Formula  Space group  System  Method  Remark  Result  measured
tetragonal LaPt2Mg2  #123  -  DFT-PBEsol  without LO-TO splitting  highest Γ-point phonon frequency 347 cm⁻¹  -
rhombohedral In3S  #166  keeping the In3Se lattice  DFT-r2SCAN  -  e-ph resistivity at 300 K (I ∥ ab) 44.41 micro-ohm cm; c-axis resistivity due to electron-phonon scattering at 300 K 49.85 micro-ohm cm; EPC constant λ 1.067; 300 K electron mean free path 4.155 nm  -
tetragonal CaMgAsBr  #129  -  MACE-MPA-0 (machine-learned potential)  without LO-TO splitting  highest Γ-point phonon frequency 243 cm⁻¹  -
rhombohedral Al2BiSe  #166  -  DFT-PBEsol  -  calculated density 6.317 g/cm³; nearest-neighbor distance averaged over all atoms 2.792 Å; a 3.960 Å; c-axis lattice parameter 19.86 Å; Al-site bond length averaged over the 6 nearest neighbours 2.823 Å  -
cubic zinc peroxide (ZnO2)  #205  (110) in-plane biaxial strain of +1%  PET-OMat-S+D3(BJ) (machine-learned potential)  -  mean atomic volume 10.0 Å3/atom  -
ZrW  Fd-3m  -  DFT (LDA)  -  DOS within ~0.2 eV of EF 1.173 states/eV per atom; Fermi-surface average of vF 5.308 10⁵ m/s  -
orthorhombic WPt2  #71  -  EAM (force field)  -  mean atomic volume 16.1 Å3/atom  -
TiCu2Ni2  I4/mmm  -  DFT-r2SCAN  -  mean atomic volume 12.1 Å3/atom  -
cubic LiHfIrSn  #216  -  r2SCAN+D3(BJ)  -  effective mass of electrons 5.38 mₑ  -
hexagonal Hf3W3Ge2Si  #189  keeping the Ti3W3Ge2Si lattice  rMS-RPBEl  -  DOS within ~0.2 eV of EF 0.815 states/eV per atom  -
AuInS2  R-3m  -  DFT-r2SCAN  without LO-TO splitting  highest Γ-point phonon frequency 420 cm⁻¹  -
trigonal NaLiZrF6  #149  -  PET-MAD-S 1.6 (machine-learned potential)  -  lowest zone-center optical phonon frequency (negative if imaginary) 98.77 cm⁻¹  -
Mg4ZnCdS6  C2/m  at 20 GPa  DFT-PBEsol  without LO-TO splitting  highest Γ-point phonon frequency 448 cm⁻¹  -
wurtzite cadmium telluride  -  -  optB88-vdW  -  lowest zone-center optical phonon frequency (negative if imaginary) 26.74 cm⁻¹  -
rhombohedral ScInN2  #166  -  DFT-HSE06  -  computed E_gap 3.06 eV  -
tetragonal MoPt4  #87  -  vdW-DF2  -  computed E_gap 0.00 eV  -
cubic Co4Mn3Fe  #229  -  DFT-PBEsol  -  formation energy per atom 0.01 eV atom⁻¹  -
rock-salt NaCl  -  (110) in-plane biaxial strain of +0.8%  DFT-r2SCAN  -  E(ε) − E(0) 0.264 meV/atom; ⟨σ∥⟩ (tension positive) 0.466 GPa  -
orthorhombic NH4At  #44  -  DFT-PBEsol  -  harmonic average of the effective mass of holes over crystal directions 0.989 mₑ  -
wurtzite BeO  P63mc  +2% uniaxial strain along [11-20]  DD-r2SCANH  -  computed lowest direct band-gap energy E_dir 11.31 eV  unstrained BeO (wurtzite, P63mc): band gap 10.6 eV
orthorhombic HfTiGe2O8  #35  -  r2SCAN+rVV10  doubtful: it includes the strain energy of another functional's geometry  formation energy per atom -2.68 eV atom⁻¹  -
monoclinic NaTe  #12  -  DFT (LDA)  doubtful: the gap is so narrow that the bands may be crossed or inverted  computed lowest direct band-gap energy E_dir 0.401 eV  -
trigonal Ti3VC2Si2  #156  keeping the Ti3VC2Ge2 lattice  DFT-PBEsol  -  DOS within ~0.2 eV of EF 0.556 states/eV per atom  -
orthorhombic HfSiGe2O8  #47  -  vdW-DF3-opt1  -  harmonic average of the effective mass of holes over crystal directions 1.785 mₑ  -